Cd5MgTe6 in P3m1 / MN15 / calculated minimum direct band gap: 2.538 eV
calcium arsenide (Ca3As2) in P63/mmc / DSH / calculated minimum direct band gap: 2.536 eV / median photon energy hν for optical transitions: 5.123 eV
γ-CuI in F-43m / GW (G₀W₀@PBE) / calculated minimum direct band gap: 1.805 eV; vs measured: band gap 3.0 eV
C24H12 in P21/c, at 2 GPa / HSE06+D3 / calculated minimum direct band gap: 3.100 eV; vs measured: C24H12 (P21/c): optical gap 2.8 eV (film, 100 nm, electron energy-loss spectroscopy)
chalcopyrite copper aluminum disulfide, shear strain of +4.5% between the [100] and [001] directions / HSE06 hybrid DFT / calculated minimum direct band gap: 3.137 eV / directionally averaged hole effective mass (harmonic mean): 0.778 m₀ / energy difference ΔE with respect to the unstrained lattice: 5.926 meV per atom / shearing stress: 2.257 GPa; vs measured: unstrained CuAlS2 (I-42d): band gap 3.49 eV (300 K, optical); unstrained CuAlS2 (I-42d): hole mass 1.1 m_e (single crystal, heavy holes, topmost valence band V1, from exciton translation mass 1.0-1.3, exciton reflectivity analysis)
Cr2GaInO8 in P-3m1 / DFT (PBEsol) / calculated minimum direct band gap: 1.595 eV
tetragonal calcium titanate in I4/mcm, -0.75% [110] uniaxial strain / HSE06 hybrid DFT / calculated minimum direct band gap: 3.882 eV / energy difference ΔE with respect to the unstrained lattice: 0.569 meV per atom / uniaxial stress σ (positive in tension): -2.297 GPa; vs measured: unstrained CaTiO3 (orthorhombic perovskite, Pnma): smallest direct gap 3.5 eV (Gamma-Gamma, approximate)
selenium dioxide (SeO2) in Fdd2 / TASK / calculated minimum direct band gap: 4.139 eV
Ga8P7Sb in I-42m, biaxially strained by +1.6% in the (001) plane / WC / calculated minimum direct band gap: 0.973 eV
C10H18Br2N4Te2Sn in P-1 / DFT-LDA / calculated minimum direct band gap: 2.752 eV
Br6SbSnTl in P312 / DFT (PBEsol) / calculated minimum direct band gap: 1.793 eV
Ag2GaGeO6Y in C2 / GLLB-SC / calculated minimum direct band gap: 2.939 eV